PBE0 gives MgSnF6 [P312] a computed band gap of 8.2 eV. PBE0 predicts that monoclinic CdLi2Te2 [P2_1/m] (1.5 GPa) has a computed band gap of 2.3 eV. r2SCAN meta-GGA gives rhombohedral NbFeO3 [R-3c] a computed band gap of 0.0 eV. HSE06 hybrid DFT predicts that hexagonal Ga2Ni4GdLa [P-6m2] (4 GPa) has a computed band gap of 0.0 eV. PBEsol+SOC predicts that tetragonal RhU2C2 [I4/mmm] (remark: doubtful) has a computed band gap of 0.0 eV. As measured, it has a band gap of 0 eV (a metal, no gap). DFT (PBEsol) gives orthorhombic InZn2LaMg [F222] (I-4m2 ordering) a computed band gap of 0.0 eV. HSE12s predicts that tetragonal CuCa3N2O [P4/mmm] ([001] axis strained by +3%, remaining dimensions unchanged) has a computed band gap of 0.0 eV. MN12-SX predicts that Cd7HgSe7Te [P3m1] has a computed band gap of 0.6 eV. HSE06 hybrid DFT gives tetragonal Ni3Pd3GeSi5 [P4mm] (-3.6% [110] uniaxial strain) a computed band gap of 0.0 eV. HSE06 hybrid DFT gives tetragonal CuK3S2 [I4_1/amd] a computed band gap of 3.3 eV. DFT (PBEsol) predicts that PtAgRu6 [P4/mmm] (on the lattice of PtAgCu6) has a computed band gap of 0.0 eV. HSE03 gives tetragonal OsMg6S6O2 [I4/mmm] a computed band gap of 1.6 eV. DFT (PBEsol) gives delta-Ni2Al3 (under +0.75% shear between [1-100] and [0001]) a computed band gap of 0.0 eV. r2SCAN meta-GGA gives CoVO4 [Cmmm] (+2% biaxial strain in the (100) plane, other dimensions held) a computed band gap of 0.0 eV. PBEsol+D3(BJ) predicts that orthorhombic Bi4Ba5 [Cmce] (2 GPa) has a computed band gap of 0.0 eV. HSE06+D3 gives monoclinic CuNCO [P2_1/m] a computed band gap of 4.5 eV. vdW-DF3-opt1 predicts that CsRbCd2Bi2 [P4mm] has a computed band gap of 0.0 eV. HSE03 predicts that tetragonal ScYTe [P4/nmm] has a computed band gap of 0.0 eV. rev-vdW-DF2 predicts that orthorhombic AgF2 [Immm] ((010)-plane biaxial strain: +4.5%, cell clamped out of plane) has a computed band gap of 0.0 eV. Experimentally, unstrained AgF2 (alpha-AgF2, Pbca) has a band gap of 2.2 eV (ceramic, spectroscopic ellipsometry). r²SCAN+D3(BJ) gives Sn2S3Se [P-1] a computed band gap of 1.1 eV. r²SCAN+rVV10 gives monoclinic Zn2Ag9 [C2/m] a computed band gap of 0.0 eV. DD-PBE0 gives cubic YbTlF3 [Pm-3m] (remark: 4f levels left out) a computed band gap of 7.0 eV. LDA (VWN) predicts that rocksalt TbTe ((110) plane strained biaxially by +2%) has a computed band gap of 0.0 eV. HSE06+D3 gives hexagonal SbSeBr [P6_3mc] (constrained to the SbSeCl lattice) a computed band gap of 1.3 eV. In the lab, unstrained SbSeBr (SbSI type, Pnma) shows a band gap of 1.84 eV.